Calculated properties

[DFT-PBEsol] Hf2N (P4_2/mnm), (001) plane strained biaxially by +2.4%: lattice parameter a = 5.415 Å, cell parameter along the c axis = 3.184 Å, theoretical density = 13.20 g/cc, nearest-neighbor distance averaged over all atoms = 2.226 Å, shortest bond length from Hf to its first coordination sphere = 2.226 Å, longest Hf bond length in the first coordination shell = 2.273 Å
[DFT-PBEsol] wurtzite InP (P6_3mc): lattice parameter a = 4.150 Å, cell parameter along the c axis = 6.809 Å, theoretical density = 4.768 g/cc, nearest-neighbor distance averaged over all atoms = 2.543 Å, shortest bond length from P to its first coordination sphere = 2.543 Å, longest P bond length in the first coordination shell = 2.551 Å [measured: InP (F-43m): density = 4.79 g/cm³ (300 K); InP (P63mc): a = 4.142, c = 6.801 Å (nanostructure, X-ray diffraction)]
[DFT-PBE] NiSnSb (Pbca): lattice parameter a = 6.534 Å, b-axis lattice constant = 6.663 Å, cell parameter along the c axis = 11.44 Å
[PBE+D3(BJ)] TiAsCl (P3m1), (0001) plane strained biaxially by +3%: lattice parameter a = 3.561 Å, cell parameter along the c axis = 5.816 Å, theoretical density = 4.115 g/cc, nearest-neighbor distance averaged over all atoms = 2.521 Å, shortest bond length from Cl to its first coordination sphere = 2.586 Å, longest Cl bond length in the first coordination shell = 2.586 Å
[DFT-PBEsol] Mg2AsI (R3m), -1.5% uniaxial strain along [11-20]: lattice parameter a = 4.431 Å, cell parameter along the c axis = 22.19 Å, theoretical density = 3.346 g/cc, nearest-neighbor distance averaged over all atoms = 2.604 Å, shortest bond length from I to its first coordination sphere = 2.934 Å, longest I bond length in the first coordination shell = 3.309 Å
[DFT-PBEsol] Ga5N2Sb2As (C2): lattice parameter a = 11.80 Å, b-axis lattice constant = 5.329 Å, cell parameter along the c axis = 8.411 Å, theoretical density = 6.063 g/cc, nearest-neighbor distance averaged over all atoms = 2.160 Å, β angle of the conventional unit cell = 134.0 deg
[DFT-PBE] Ti2Ga (P6_3/mmc), under uniaxial strain of +1% in the [11-20] direction: lattice parameter a = 4.526 Å, cell parameter along the c axis = 5.461 Å, theoretical density = 5.632 g/cc, nearest-neighbor distance averaged over all atoms = 2.654 Å, shortest bond length from Ti to its first coordination sphere = 2.615 Å, longest Ti bond length in the first coordination shell = 2.968 Å [measured: unstrained Ti2Ga (NiAs type, P63/mmc): a = 4.51 Å]
[DFT-PBEsol] ZnBiF6 (R-3), under uniaxial strain of +1.2% in the [0001] direction: lattice parameter a = 5.537 Å, cell parameter along the c axis = 14.52 Å, theoretical density = 5.018 g/cc, nearest-neighbor distance averaged over all atoms = 2.014 Å, shortest bond length from F to its first coordination sphere = 1.994 Å, longest F bond length in the first coordination shell = 2.152 Å
[DFT-PBEsol] orthorhombic tridymite (SiO2) (C222_1), under uniaxial strain of +3% in the [010] direction: lattice parameter a = 5.003 Å, b-axis lattice constant = 9.143 Å, cell parameter along the c axis = 8.245 Å, theoretical density = 2.116 g/cc, nearest-neighbor distance averaged over all atoms = 1.615 Å, shortest bond length from Si to its first coordination sphere = 1.610 Å [measured: SiO2 (C2221): a = 5.034, b = 8.755, c = 8.212 Å (diffraction, on the paper's own axes); unstrained SiO2 (α-tridymite, C2221): density = 2.26 g/cm³]
[DFT-PBEsol] CaHfNi4Si4 (C2/m), under uniaxial strain of +2% in the [100] direction: lattice parameter a = 10.44 Å, b-axis lattice constant = 3.802 Å, cell parameter along the c axis = 7.636 Å, theoretical density = 6.689 g/cc, nearest-neighbor distance averaged over all atoms = 2.381 Å, shortest bond length from Ni to its first coordination sphere = 2.228 Å
[DFT-PBE] Bi2AlN3 (P-3m1), at 3 GPa: lattice parameter a = 3.337 Å, cell parameter along the c axis = 8.613 Å, theoretical density = 9.733 g/cc, nearest-neighbor distance averaged over all atoms = 2.335 Å, average distance from the Bi site to its 6 nearest neighbors = 2.533 Å
[DFT-PBEsol] ordered Mg0.5Zn0.5Te (R3m): lattice parameter a = 4.406 Å, cell parameter along the c axis = 21.84 Å, theoretical density = 4.679 g/cc, nearest-neighbor distance averaged over all atoms = 2.671 Å, shortest bond length from Zn to its first coordination sphere = 2.632 Å, longest Zn bond length in the first coordination shell = 2.674 Å
[DFT-PBE] PrAlSn (I4_1md): lattice parameter a = 4.460 Å, cell parameter along the c axis = 15.99 Å, theoretical density = 5.984 g/cc, nearest-neighbor distance averaged over all atoms = 2.885 Å, shortest bond length from Al to its first coordination sphere = 2.621 Å, longest Al bond length in the first coordination shell = 2.621 Å
[PBE+U] NaSrNi2F7 (Imma): lattice parameter a = 7.379 Å, b-axis lattice constant = 7.617 Å, cell parameter along the c axis = 10.53 Å
[DFT-PBEsol] FeNi7 (Cmmm), under uniaxial strain of +1.2% in the [001] direction: lattice parameter a = 4.916 Å, b-axis lattice constant = 6.886 Å, cell parameter along the c axis = 4.974 Å, theoretical density = 9.204 g/cc, nearest-neighbor distance averaged over all atoms = 2.453 Å, shortest bond length from Fe to its first coordination sphere = 2.455 Å
[DFT-r2SCAN] Na2CO3 (C2/m): lattice parameter a = 8.813 Å, b-axis lattice constant = 5.276 Å, cell parameter along the c axis = 5.951 Å, theoretical density = 2.612 g/cc, nearest-neighbor distance averaged over all atoms = 1.663 Å, β angle of the conventional unit cell = 103.1 deg [measured: a = 8.92, b = 5.245, c = 6.05 Å (single crystal, 295 K, single-crystal X-ray diffraction, on the paper's own axes), density = 2.53 g/cm³ (specific gravity)]
[DFT-PBE] orthorhombic NiGe (Pnma), +1.5% biaxial strain in the (001) plane: lattice parameter a = 5.475 Å, b-axis lattice constant = 3.530 Å, cell parameter along the c axis = 5.752 Å, theoretical density = 7.847 g/cc, nearest-neighbor distance averaged over all atoms = 2.363 Å, shortest bond length from Ge to its first coordination sphere = 2.363 Å [measured: NiGe (Pnma): a = 5.4, b = 3.45, c = 5.85 Å (powder, X-ray diffraction, on the paper's own axes)]
[DFT-PBEsol] B4 ZnO, (0001) plane strained biaxially by -2.4%: lattice parameter a = 3.152 Å, cell parameter along the c axis = 5.338 Å, theoretical density = 5.883 g/cc, nearest-neighbor distance averaged over all atoms = 1.954 Å, shortest bond length from O to its first coordination sphere = 1.954 Å, longest O bond length in the first coordination shell = 1.957 Å [measured: unstrained ZnO (P63mc): a = 3.25, c = 5.206 Å; unstrained ZnO (zincite, P63mc): density = 5.61 g/cm³]
[DFT-PBE] Li2SnF6 (P-31m): lattice parameter a = 5.045 Å, cell parameter along the c axis = 4.631 Å, theoretical density = 4.011 g/cc, nearest-neighbor distance averaged over all atoms = 2.019 Å, shortest bond length from Li to its first coordination sphere = 2.056 Å, longest Li bond length in the first coordination shell = 2.056 Å [measured: a = 4.95, c = 4.56 Å (α, Li2ZrF6 type, low-temperature phase)]
[DFT-PBE] ZrTi2VC4 (Pmmm), -2.4% biaxial strain in the (001) plane: lattice parameter a = 3.024 Å, b-axis lattice constant = 4.305 Å, cell parameter along the c axis = 6.299 Å, theoretical density = 5.791 g/cc, nearest-neighbor distance averaged over all atoms = 2.127 Å, shortest bond length from Ti to its first coordination sphere = 2.143 Å
[DFT-PBE] ZrCoGa4 (Cmcm): lattice parameter a = 3.988 Å, b-axis lattice constant = 14.97 Å, cell parameter along the c axis = 6.463 Å
[DFT-PBE] In (Pm-3m): lattice parameter a = 3.069 Å
[DFT-PBEsol] PbGe (I-4m2): lattice parameter a = 5.602 Å, cell parameter along the c axis = 3.158 Å, theoretical density = 9.378 g/cc, nearest-neighbor distance averaged over all atoms = 2.910 Å, d_min(Pb–any atom) = 2.910 Å
[DFT-PBE] YSc2N3 (Immm): lattice parameter a = 3.283 Å, b-axis lattice constant = 4.676 Å, cell parameter along the c axis = 9.874 Å, theoretical density = 4.838 g/cc, nearest-neighbor distance averaged over all atoms = 2.280 Å